{"formula": "alpha-BeH2", "sg": "Ibam", "xc": "r²SCAN+D4", "computed least direct gap [eV]": 5.98}
{"formula": "palmierite-type barium orthovanadate", "xc": "LDA", "volume [Å³ per atom]": 14.9, "expt.": "volume 15.70 Å³/atom (diffraction)"}
{"formula": "rhombohedral Th3N4 (trithorium tetranitride)", "sg": "No. 166", "xc": "AM05", "computed least direct gap [eV]": 1.82}
{"formula": "rock salt titanium(III) nitride", "xc": "vdW-DF3-opt2", "lattice constant a [Å]": 4.222, "expt.": "a = 4.225 Å (NaCl type (B1))"}
{"formula": "rutile SnO2", "sg": "P42/mnm", "case": "on the r2SCAN structure", "xc": "r²SCAN with independent particles and HSE06's gap, where absorption reaches 1 per μm", "computed optical gap [eV]": 3.62, "expt.": "band gap 3.59 eV (rutile, direct forbidden)"}
{"formula": "orthorhombic Cs2CuCl4 (caesium tetrachlorocuprate)", "sg": "No. 62", "xc": "LAK", "volume [Å³ per atom]": 32.6, "expt.": "volume 32.86 Å³/atom (diffraction)"}
{"formula": "K2Hg(CN)4", "sg": "Fd-3m", "xc": "HSE06", "formation energy [eV per atom]": 0.03, "expt.": "formation enthalpy -32.2 kJ/mol"}
{"formula": "Al2Mn3Si3O12 garnet", "xc": "vdW-DF3-opt2", "elastic constant C33 [GPa]": 286, "elastic constant C44 [GPa]": 81.9, "elastic constant C66 [GPa]": 81.9, "expt.": "C44 95.2 GPa (spessartite, garnet, single crystal, 298 K, 95 mol% spessartite)"}
{"formula": "monoclinic CaV2O6 (calcium metavanadate)", "sg": "No. 12", "xc": "PBEsol", "computed band gap [eV]": 2.82}
{"formula": "rhombohedral K3B6O10Br", "sg": "No. 160", "case": "using the r²SCAN-relaxed structure", "xc": "HISS", "computed band gap [eV]": 7.29}
{"formula": "L12 Rh3Ta", "sg": "No. 221", "xc": "revPBE", "lattice constant a [Å]": 3.907, "expt.": "a = 3.86 Å (L1_2)"}
{"formula": "MoI2", "sg": "Cmce", "xc": "BEEF-vdW", "computed least direct gap [eV]": 1.63}
{"formula": "tetragonal Cd12Ge17B8O58", "sg": "No. 81", "xc": "HSE06", "computed least direct gap [eV]": 4.04}
{"formula": "B1 strontium monotelluride", "xc": "HSE06+D3", "computed least direct gap [eV]": 3.17, "expt.": "smallest direct gap 3.6 eV (optical spectroscopy)"}
{"formula": "C15 Rh2La", "sg": "No. 227", "xc": "optB88-vdW", "volume [Å³ per atom]": 19.0, "expt.": "volume 18.49 Å³/atom (diffraction)"}
{"formula": "BaTm2CuO5", "sg": "Pnma", "xc": "revPBE", "remark": "in its own antiferromagnetic order; 4f moments left out", "magnetic moment [μB per atom]": 0.00}
{"formula": "chalcopyrite copper aluminium disulphide", "xc": "rVV10", "lattice constant a [Å]": 5.358, "lattice constant c [Å]": 10.583, "expt.": "a = 5.336, c = 10.444 Å (chalcopyrite)"}
{"formula": "Th3P4-type trihafnium tetranitride", "xc": "BLYP", "bulk modulus [GPa]": 128, "expt.": "bulk modulus 227 GPa (powder, compression measurements)"}
{"formula": "P-phase NaNbO3", "sg": "Pbcm", "xc": "r²SCANh", "formation energy [eV per atom]": -2.75, "expt.": "formation enthalpy -1315.9 kJ/mol (298 K)"}
{"formula": "daubréelite (iron thiochromite)", "xc": "revTPSS", "magnetic moment [μB per atom]": 0.29, "expt.": "net moment 0.269 μB/atom (at 4.2 K, by magnetometry, on a single crystal)"}
{"formula": "WCl6", "sg": "R-3", "xc": "r²SCANh", "computed least direct gap [eV]": 2.70}
{"formula": "rhombohedral caesium germanium bromide", "sg": "No. 160", "xc": "PBE0", "computed band gap [eV]": 2.87}
{"formula": "hexagonal perovskite Ta4Ba5O15", "xc": "AM05", "computed band gap [eV]": 3.12, "expt.": "optical gap 3.97 eV (hexagonal layered perovskite, powder, 298 K, UV-vis diffuse reflectance)"}
{"formula": "BeAlSiO4(OH)", "sg": "P21/c", "xc": "revPBE", "formation energy [eV per atom]": -2.39, "expt.": "formation enthalpy -2533 kJ/mol, or -2.9169 eV/atom (euclase, 298 K)"}